{"formula": "vacancy-ordered double perovskite cesium hexachlorotellurate", "case": "(111) surface, slab thickness = 18.1 Å", "xc": "HSE06", "EA [eV]": 3.10}
{"formula": "Al6Ga3In2P12Sc", "sg": "P1, No. 1", "xc": "PET-OMat-S (machine-learned potential)", "isotropic shear modulus μ (Hill approximation) [GPa]": 36.34, "VRH-averaged elastic modulus E [GPa]": 93.50, "ω_max(Γ) of the simulation cell [1/cm]": 427.7, "ΔH_mix relative to InGaAl2P4 (Pm) and ScGaAl2P4 (Pm) [meV per atom]": 0.184}
{"formula": "trigonal antimony(III) iodide", "xc": "rev-vdW-DF2", "computed lowest direct band-gap energy E_dir [eV]": 1.996, "observed": "band gap = 2.2 eV"}
{"formula": "ordered Hf0.5Zr0.25Ti0.25NBr", "sg": "Fmm2, No. 42", "case": "2D slab, 1L", "xc": "rev-vdW-DF2", "remark": "doubtful", "ionisation energy [eV]": 6.65}
{"formula": "hafnium gallium antimonide Hf2GaSb3", "sg": "P-4m2, No. 115", "case": "neutral Sb antisite on the Hf site, relative to the pure elements, supercell of 24 atoms", "xc": "GGA-PBE", "remark": "doubtful: it includes the strain energy of another functional's geometry", "E_form [eV]": 3.42}
{"formula": "calcium carbodiimide (CaCN2)", "sg": "R-3m, No. 166", "case": "(11-20) surface, slab thickness = 9.3 Å", "xc": "MACE-MPA-0 (machine-learned potential)", "surface energy per unit area [J/m^2]": 0.74}
{"formula": "HfVS4", "sg": "C2/m", "xc": "r²SCAN+D3(BJ)", "remark": "doubtful: it includes the strain energy of another functional's geometry", "ΔH_f [eV/atom]": -1.42}
{"formula": "CrZnTe2", "sg": "R-3m", "case": "(11-20) surface, 3.9 Å film", "xc": "LDA", "remark": "not the ground state; doubtful: it includes the strain energy of another functional's geometry", "surface energy per unit area [J/m^2]": 0.60}
{"formula": "TiNbAl6", "sg": "C2/m", "case": "neutral Al vacancy (next to 8 Al, 2 Nb and 2 Ti), 24-atom cell, from the pure elements", "xc": "PET-OMAD-S (machine-learned potential)", "E_form [eV]": 2.19}
{"formula": "ordered Sn0.5Ge0.5", "sg": "R-3m, No. 166", "case": "(0001) surface, H-passivated thin film, t = 7.1 Å", "xc": "RPBE", "remark": "doubtful: it includes the strain energy of another functional's geometry", "E_surf with the bulk solid and H2 molecules as reference states [J/m^2]": 0.317}
{"formula": "iridium platinum oxide IrPtO4", "sg": "P-3m1, No. 164", "case": "(0001) biaxial strain, ε_∥ = -1.6%", "xc": "r²SCAN", "N(E) within ~0.4 eV of E_F [states/eV per atom]": 0.358}
{"formula": "Zr4PtZn", "sg": "C2/m", "case": "(100) surface, 21.7 Å film", "xc": "LDA", "remark": "doubtful: it includes the strain energy of another functional's geometry", "surface energy per unit area [J/m^2]": 2.48}
{"formula": "lutetium orthoarsenate (LuAsO4)", "sg": "I41/amd, No. 141", "xc": "r²SCAN", "atomic volume [Å³/atom]": 12.6, "observed": "volume = 12.53 Å³/atom (diffraction)"}
{"formula": "ordered MgS0.5Se0.5", "sg": "R3m, No. 160", "case": "(11-20) surface, slab thickness = 6.1 Å", "xc": "GGA-PBE", "remark": "doubtful: it includes the strain energy of another functional's geometry", "surface energy per unit area [J/m^2]": 0.56}
{"formula": "nickel (Ni)", "sg": "Fm-3m, No. 225", "case": "(110) surface, slab thickness = 13.5 Å", "xc": "GGA-PBEsol", "surface energy per unit area [J/m^2]": 2.73, "observed": "Ni (Fm-3m): mean surface energy = 2.28 J/m² (solid-vapor surface)"}
{"formula": "FeNiB2", "sg": "Amm2", "case": "Cu substituting for Fe, 1 in 6", "xc": "GGA-PBE", "N(E) within ~0.4 eV of E_F [states/eV per atom]": 0.424, "spin polarization ratio near the Fermi energy [%]": -10.94, "total spin magnetic moment of the cell [μB]": 5.647, "largest local magnetic moment (spin contribution) [μB]": 1.173}
{"formula": "dipotassium triselenide (K2Se3)", "sg": "Cmc21, No. 36", "xc": "GGA-PBE", "remark": "doubtful: it includes the strain energy of another functional's geometry", "ΔH_f [eV/atom]": -0.76}
{"formula": "B2 AlRu", "sg": "Pm-3m, No. 221", "case": "(110) surface, slab thickness = 10.5 Å", "xc": "PET-OMat-S (machine-learned potential)", "surface energy per unit area [J/m^2]": 2.11}
{"formula": "cobalt iron silicide Co2FeSi", "sg": "Fm-3m, No. 225", "case": "Ge-on-Si substitution, 25% Ge-doped", "xc": "LAK", "total spin magnetic moment of the cell [μB]": 24, "largest local magnetic moment (spin contribution) [μB]": 3.145}
{"formula": "ordered Cd0.25Hg0.25Zn0.5S", "sg": "Cm, No. 8", "case": "(010) surface, slab thickness = 7.9 Å", "xc": "HSE06@PBE", "computed band gap [eV]": 2.81}
{"formula": "silicon dioxide (SiO2)", "sg": "Cc, No. 9", "case": "(010) surface, slab thickness = 4.4 Å", "xc": "non-SCC DFTB (tight binding)", "surface energy per unit area [J/m^2]": 0.70, "observed": "SiO2 (amorphous): mean surface energy = 0.259 J/m² (296 K, surface enthalpy, dried precipitated silica gel, heat of solution calorimetry)"}
{"formula": "zinc-blende mercuric selenide", "sg": "F-43m, No. 216", "case": "(110) surface, slab thickness = 17.4 Å", "xc": "SCAN", "ionisation energy [eV]": 5.43, "observed": "HgSe (F-43m): ionisation energy = 5.8 eV (photoelectric threshold)"}
{"formula": "ordered Ta0.5Nb0.5Cl4", "sg": "C2, No. 5", "xc": "MACE-MPA-0+D3(BJ) (machine-learned potential)", "isotropic shear modulus μ (Hill approximation) [GPa]": 8.23, "VRH-averaged elastic modulus E [GPa]": 20.67, "ω_max(Γ) of the simulation cell [1/cm]": 376.5, "ΔH_mix relative to NbCl4 (C2/m) and TaCl4 (C2/m) [meV per atom]": -2.347}
{"formula": "Ge5Sn", "sg": "P3m1", "case": "neutral Ge vacancy (site 3 of 5), 24-atom cell", "xc": "GGA-PBEsol", "N(E) within ~0.4 eV of E_F [states/eV per atom]": 0.249}